Computed values

Formula & Symmetry & Case & Method & Remark & Result & measured \\
\hline
PtTe & R-3m & +1% biaxial strain in the (0001) plane & PBEsol & - & N(E) within ~0.2 eV of E_F 0.491 states/eV per atom; mean magnitude of the group velocity on the Fermi surface 7.966 10⁵ m/s & - \\
NbO2 & C2/m & -1.5% uniaxial strain along [001] & PET-OMAD-S (machine-learned potential) & - & ΔE vs. the undeformed cell 1.376 meV per atom; uniaxial tensile stress (negative in compression) -2.213 GPa & - \\
2H-SiC & - & (10-10) in-plane biaxial strain of -0.75% & GW (G0W0 from PBEsol) & - & computed minimum direct band gap 4.959 eV & unstrained SiC (3C, F-43m): smallest direct gap = 6.0 eV (298 K) \\
HfSiN2O & Cc & - & PBE & - & conduction-band effective mass 0.83 mₑ & - \\
ordered MoSe1.75Te0.25 & Cm & - & PET-OMat-S+D3(BJ) (machine-learned potential) & without LO-TO splitting & highest phonon wavenumber at q = 0 (without LO–TO splitting) 345 cm-1 & - \\
Sb2Te3 & R-3m & at 6 GPa & PBE+D3(BJ) & without LO-TO splitting & highest phonon wavenumber at q = 0 (without LO–TO splitting) 182 cm-1 & Sb2Te3 (rhombohedral layered tetradymite type, R-3m) at ambient pressure: highest zone-centre phonon = 165.3 cm⁻¹ (single crystal, 300 K, Raman spectroscopy) \\
ordered Na0.5Li0.5NbO3 & R3 & uniaxial strain ε = -2.4% along [0001] & PBEsol & - & mean atomic volume 11.2 Å³ per atom & - \\
ordered Rb0.5Na0.5MgF3 & P4/mmm & - & PBEsol & doubtful & hole conductivity effective mass (directional harmonic mean) 3.485 mₑ & - \\
SiSe2 & P63/mmc & - & PET-MAD-S 1.6 (machine-learned potential) & - & mean atomic volume 48.2 Å³ per atom & SiSe2 (Ibam): volume = 28.25 Å³/atom (diffraction) \\
Al5BP6 & Cm & - & LDA & - & conduction-band effective mass 0.33 mₑ & - \\
Hf2ZrRuN4 & Pmmm & (001) in-plane biaxial strain of -0.8% & revTPSS & - & N(E) within ~0.2 eV of E_F 0.341 states/eV per atom & - \\
RbKHgO2 & I4mm & uniaxial strain ε = -2.4% along [001] & PET-OMAD-S+D3(BJ) (machine-learned potential) & - & mean atomic volume 21.3 Å³ per atom & - \\
ZrTiSi2 & Cmmm & - & r2SCAN & - & N(E) within ~0.2 eV of E_F 0.495 states/eV per atom & - \\
KLaTi2O6 & Fm-3m & - & PBEsol & - & computed VBM–CBM gap 1.71 eV & - \\
R8 Si & - & - & PBE & - & mean atomic volume 18.2 Å³ per atom & Si (Fd-3m): volume = 20.02 Å³/atom (diffraction) \\
GaSe & - & ultrathin sheet, -1% in-plane biaxial strain & r2SCAN & - & electron affinity χ 3.39 eV & - \\
NaLiHfMoO6 & R3 & - & PBEsol & - & computed minimum direct band gap 2.288 eV & - \\
RuFe5Pt2 & Cmmm & +1.5% shear strain between [100] and [010] & revPBE & - & net spin moment 1.80 μB per atom & - \\
half-Heusler LiZnN & - & - & PBE & - & unit-cell parameter a 4.926 Å; crystallographic density D_x 4.798 g cm⁻³; mean nearest-neighbour (NN) spacing 2.133 Å & a = 4.877 Å (fluorite type), density = 4.61 g/cm³ (antifluorite type) \\
ordered Ta0.5Nb0.5O2 & Cmmm & - & PET-OMat-S (machine-learned potential) & without LO-TO splitting & highest phonon wavenumber at q = 0 (without LO–TO splitting) 664 cm-1 & - \\
In2GaP3 & P3m1 & +2% biaxial strain in the (0001) plane & PBE & - & computed minimum direct band gap 0.355 eV & - \\
LiInHf2O6 & R3 & -1% uniaxial strain along [0001] & WC & - & ΔE vs. the undeformed cell 0.575 meV per atom; uniaxial tensile stress (negative in compression) -1.506 GPa & - \\
GaAlAs2 & Cm & - & HSE06@PBE & - & computed minimum direct band gap 1.694 eV & - \\
MgGeZn2O4 & Cm & - & LDA & - & computed VBM–CBM gap 1.72 eV & - \\